Q: What does PBE give for ordered Cd₀.₅Hg₀.₅Se₀.₂₅Te₀.₇₅ (Cm, No. 8)?
A: The lattice constant a is 17.12 Å, the lattice constant b is 4.622 Å, the lattice constant c is 7.998 Å, the density is 6.457 g/cm³, the mean distance to the nearest neighbour is 2.791 Å and the β of the conventional cell is 117.9 °.

Q: What does rSCAN give for Ag₂GeS₃ (Cmc2₁, No. 36)?
A: The volume is 22.3 Å³ per atom.
In experiments on it, the volume is 22.06 Å³/atom (diffraction).

Task: estimate the r²SCAN result for Ga₆P₅As (C222, No. 21) (remark: doubtful).
Answer: electron effective mass 0.41 electron masses

Task: estimate the PBEsol result for TiVC₂ (P6̄m2, No. 187) (remark: without LO-TO splitting).
Answer: highest zone-center phonon 749 cm⁻¹

Task: estimate the PBE+D3 result for ordered In₀.₂₅Ga₀.₇₅Se₀.₇₅S₀.₂₅ (P3m1, No. 156) (external pressure of 2 GPa).
Answer: hole mass (harmonic mean over directions) 0.214 m_e

Q: What does r²SCAN give for Ga₂Ba (P4/nmm, No. 129)?
A: The volume is 28.1 Å³ per atom.

Task: estimate the PBE result for AlF3 (Pm-3m) (remark: doubtful).
Answer: hole mass (harmonic mean over directions) 2.330 m_e

Task: estimate the PBE result for rhombohedral lanthanum oxyfluoride.
Answer: shear modulus (Hill average) 49.36 GPa, Young's modulus (Hill average) 128.3 GPa, elastic constant C11 176.2 GPa, elastic constant C12 77.49 GPa and elastic constant C13 74.32 GPa

Task: estimate the PBE result for LiBSiO4 (I-4) (on the lattice of LiBGeO4).
Answer: electron effective mass 0.56 electron masses

Q: What does PBE give for Ba2HfPbO6 (P4/mmm) (-2.4% uniaxial strain along [001])?
A: The volume is 15.3 Å³ per atom.

Task: estimate the SevenNet-l3i5 (machine-learned potential) result for Zn₂SnMgO₄ (C2/m, No. 12).
Answer: volume 12.1 Å³ per atom

Task: estimate the PBE result for Ti (Fm-3m) (-1.5% biaxial strain in the (110) plane).
Answer: density 4.658 g/cm³, mean distance to the nearest neighbour 2.862 Å, shortest distance from Ti to its first shell of neighbours 2.862 Å, longest distance from Ti to its first shell of neighbours 2.947 Å and strain normal to the (110) plane 1.431 %
In the lab, unstrained Ti (α (hcp), P63/mmc) shows a density of 4.54 g/cm³ (293 K).

Q: What does GW (G0W0@PBEsol) give for cubic BTO (Pm3̄m, No. 221)?
A: The calculated smallest direct gap is 3.288 eV.
In experiments on it, the band gap is 3.41 eV (thermal gap from high-temperature equilibrium conductivity (above 600 C), conductivity minimum vs PO2).

Task: estimate the PBE result for MgGeO3 (C2/m).
Answer: volume 11.3 Å³ per atom
Experimentally, MgGeO3 (C2/c) has a volume of 10.88 Å³/atom (293 K, diffraction).

Q: What does PBE give for ordered In₀.₇₅Ga₀.₂₅P (P4̄m2, No. 115) ((001) biaxial strain, ε = +0.8%)?
A: The volume is 25.2 Å³ per atom.

Q: What does EAM (force field) give for α-Zr (P63/mmc) (+1% uniaxial strain along [0001], other dimensions held) (remark: without LO-TO splitting)?
A: The highest zone-center phonon is 181 cm⁻¹.